| compound | symmetry | observed | functional | volume [Å^3/atom] |
|---|---|---|---|---|
| tetragonal ZrTiGe2O8 | I-4 | - | vdW-DF3-opt2 | 10.1 |
| orthorhombic Zr2Co2Li | Immm | - | DFT-PBEsol | 15.1 |
| trigonal Mg2GeO4 | P-3m1 | Mg2GeO4 (Fd-3m): volume 10.01 Å³/atom (diffraction) | DFT-r2SCAN | 11.0 |
| triclinic Hg6TeS5 | P1 | - | PET-OMAD-S+D3(BJ) (machine-learned potential) | 22.6 |
| monoclinic In4GaBAs6 | Pm | - | DFT-r2SCAN | 24.8 |
| monoclinic Pt7Ag4 | C2/m | - | PET-MAD-S 1.6 (machine-learned potential) | 16.0 |
| tetragonal W6Mo | I4/mmm | - | DFT-r2SCAN | 15.9 |
| orthorhombic Hg2SnSiP4 | Ama2 | - | DFT-r2SCAN | 23.4 |
| monoclinic Ta7NbN6 | C2/m | - | DFT-HSE06 | 11.7 |
| trigonal Ti3VAl2N2 | P3m1 | - | DFT-r2SCAN | 12.7 |
| monoclinic AlInGaTe3 | C2/m | - | DFT-PBEsol | 26.0 |
| monoclinic Na2UO3 | C2/m | - | DFT-PBEsol | 14.0 |
| demicheleite-(Cl) (BiSCl) | - | volume 25.33 Å³/atom (diffraction) | vdW-DF-C09 | 24.9 |
| Ni2SiO4 | Fd-3m | volume 9.30 Å³/atom (293 K, diffraction) | rigid-ion Morse (force field) | 9.5 |
| orthorhombic Ba2Sr2SeTe3 | Cmmm | - | AM05 | 38.1 |
| tetragonal AgBGeO4 | I-4 | - | DFT-r2SCAN | 12.0 |